Q: What does DFT (r2SCAN) give for quaternary Heusler VFeCoAl?
A: The net magnetic moment is 0.00 μB per atom.

Q: What does the RPA on formation and cohesion (on r2SCAN's orbitals) give for YNiC (P4₂/mmc)?
A: The cohesive energy by the RPA is 5.68 eV per atom and the formation energy by the RPA is -0.47 eV per atom.

Q: What does DFT (r2SCAN) give for Sr4Al6O12S (I-43m)?
A: The shear modulus is 33 GPa and the Young's modulus is 87 GPa.

Task: estimate the r2SCAN+rVV10 result for KNa₂YBr₆ (R3).
Answer: density 3.37 g/cm³, energy above competing phases 26 meV/atom and cohesive energy 3.61 eV/atom

Task: estimate the DFT (r2SCAN) result for Cu₄O₃ (I4₁/amd).
Answer: formation energy -0.65 eV per atom

Task: estimate the DFT (r2SCAN) result for Y₂Ni₇ (R-3m).
Answer: bulk modulus 150 GPa

Task: estimate the DFT (PBEsol) result for the (010) surface of Zr3Cr2Ga6 (Pmmn).
Answer: surface energy 1.84 J/m²

Task: estimate the DFT (r2SCAN) result for MnFeSi₂(110) surface (P2₁).
Answer: surface energy 1.84 J/m²

Q: What does DFT (r2SCAN) give for ThMoC2 (Pnma)?
A: The formation energy is -0.34 eV per atom.

Task: estimate the the RPA on formation and cohesion (on r2SCAN's orbitals) result for LaB₃O₆ (C2/c).
Answer: formation energy by the RPA -2.99 eV per atom

Q: What does DFT (r2SCAN) give for Zr₃Te₂ (I4/mmm)?
A: The mass that the first step takes up as H2 is 0.19 %.

Q: What does DFT (r2SCAN) give for CsCl-type MnRh(100) surface?
A: The surface energy is 2.15 J/m².

Q: What does HSEsol give for Zn4TeSe3 (P-43m)?
A: The volume is 23.7 Å³ per atom.

Task: estimate the the RPA on a second structure type (on r2SCAN's orbitals) result for PdPtGe (P4/nmm).
Answer: relative energy of the half-Heusler form by the RPA 48 meV per atom

Q: What does DFT (r2SCAN) give for La₂Al₇ (P-3m1)?
A: The shear modulus is 47 GPa and the Young's modulus is 116 GPa.

Task: estimate the diffusion Monte Carlo on cohesion (with LDA's fixed nodes) result for Sb₂OSe₂ (C2/m).
Answer: cohesive energy by diffusion Monte Carlo 3.25 eV per atom

Q: What does AFQMC on the volume (with the RPA's size correction) give for Rb₂CaCl₄ (I4/mmm)?
A: The bulk modulus by AFQMC is 20.8 GPa, the volume by AFQMC is 32.83 Å³ per atom and the correction by AFQMC to the volume is 0.6 %.

Task: estimate the hybrid DFT (HSE06) result for Mg2Nb2O7 (P21/c).
Answer: calculated band gap 4.56 eV

Q: What does DFT (r2SCAN) give for Ho₂Ir₂Be (C2/c)?
A: The formation energy is -0.85 eV per atom.

Experimentally, Sr2TiO4 (I4/mmm) has a volume of 13.58 Å³/atom (diffraction).
Task: estimate the DFT (r2SCAN) result for Ruddlesden-Popper Sr2TiO4 (I4/mmm).
Answer: volume 13.6 Å³ per atom

Experiment gives BaSe3 (P-421m) a smallest direct gap of 1.7 eV (powder, optical absorption edge) and a band gap of 1.6 eV (powder, optical absorption edge).
Task: estimate the hybrid DFT (HSE06) result for BaSe₃ (P-42₁m).
Answer: calculated least direct gap 1.99 eV and calculated band gap with spin-orbit coupling 1.84 eV

As measured, SrCrO4 (P21/c) has a density of 3.9 g/cm³.
Task: estimate the r2SCAN+U result for SrCrO4 (I41/a).
Answer: density 4.08 g/cm³ and energy above competing phases 13 meV/atom

Task: estimate the GW (G0W0@HSE06) result for Ba(BF₄)F (Pmn2₁).
Answer: calculated band gap 12.71 eV

Q: What does AFQMC on cohesion (with the RPA's size correction) give for RbSrF₃ (R3c)?
A: The cohesive energy by AFQMC is 4.655 eV per atom and the share of the cohesive energy that comes from correlation is 26 %.